DFT results

tetragonal BaSnO<sub>2</sub>Se (space group P4/mmm, #123) | r2SCAN+D3(BJ) | V/N 19.0 Å³ per atom
tetragonal RuCuAl<sub>4</sub> (space group P4/mmm, #123), +0.75% (110) biaxial strain | PET-OMAD-S (machine-learned potential) | strain energy E<sub>s</sub> 1.211 meV/atom | mean in-plane stress (negative in compression) 1.498 GPa
monoclinic Ga<sub>3</sub>As<sub>2</sub>Sb (space group Cm, #8) | DFT-r2SCAN | avg. NN distance at the Ga site (4 neighbors) 2.524 Å
monoclinic Ag<sub>2</sub>CoSnO<sub>4</sub> (space group C2/m, #12), antiferromagnetic order between adjacent (001) planes | DFT-PBE | V/N 13.9 Å³ per atom
rhombohedral Zn<sub>2</sub>SnGeO<sub>6</sub> (space group R3, #146), -0.8% (10-10) biaxial strain | DFT-PBEsol | electron band mass 0.20 m₀
rhombohedral Mg (space group R-3m, #166) | DFT-PBE | V/N 22.9 Å³ per atom; vs observed: Mg (P63/mmc): volume = 23.79 Å³/atom (diffraction)
monoclinic Hf<sub>4</sub>SSe<sub>6</sub>Te (space group Pm, #6), (001) in-plane biaxial strain of +2.4%, no out-of-plane cell relaxation | PBE+D3(BJ) | average distance from each atom to its closest neighbor 2.664 Å | distance from sulfur to the closest atom in its first coordination shell 2.556 Å | d<sub>max</sub> from S to its first coordination shell 2.562 Å
B4N3P (space group P3m1) | PET-OMat-S (machine-learned potential) | frequency of the lowest Γ-point optical mode (negative values denote imaginary frequencies) 215.7 cm⁻¹
rock-salt RbBr (space group Fm-3m), -1% uniaxial strain along [001] | r2SCAN+D3(BJ) | directionally averaged hole effective mass (harmonic mean) 1.446 m₀ | strain energy E<sub>s</sub> 0.529 meV/atom | uniaxial tensile stress (negative in compression) -0.411 GPa
monoclinic Au<sub>2</sub>CuSn<sub>3</sub> (space group C2/m, #12), (100) in-plane biaxial strain of -3.6%, no out-of-plane cell relaxation | DFT-r2SCAN | density of states within about 0.4 eV of the Fermi energy 0.326 states/eV per atom | strain energy E<sub>s</sub> 40.15 meV/atom | mean in-plane stress (negative in compression) -9.012 GPa
monoclinic CoIr<sub>2</sub>PdSi<sub>4</sub> (space group Pm, #6), at a pressure of 12 GPa | DFT-PBE | a 5.369 Å | cell parameter along the b axis 3.229 Å | unit-cell parameter c 6.110 Å | theoretical density 10.38 g cm⁻³ | average distance from each atom to its closest neighbor 2.339 Å | avg. NN distance at the Pd site (6 neighbors) 2.461 Å
monoclinic Sc<sub>6</sub>AlN<sub>7</sub> (space group C2/m, #12) | DFT (LDA) (remark: doubtful: it includes the strain energy of another functional's geometry) | formation energy from the elements -2.44 eV atom⁻¹
Al2PAs (space group P-4m2), on the lattice of Ga2PAs | RPBE | frequency of the lowest Γ-point optical mode (negative values denote imaginary frequencies) 126.9 cm⁻¹
tetragonal SiS2 (space group I-42d), +0.75% biaxial strain in the (001) plane | DFT (LDA) | static relative permittivity 8.1
orthorhombic SrTiO<sub>3</sub> (space group Amm2, #38), +2% (010) biaxial strain | HSEsol | calculated lowest direct bandgap 4.076 eV; vs observed: unstrained SrTiO3 (cubic perovskite, Pm-3m): smallest direct gap = 3.77 eV (single crystal, 300 K, spectroscopic ellipsometry)
trigonal VMoSe<sub>3</sub>S (space group P3m1, #156), in the WMoSe<sub>3</sub>S lattice | HSE06+D3(BJ)-ATM | largest local spin magnetic moment μ<sub>spin</sub> 1.138 μ_B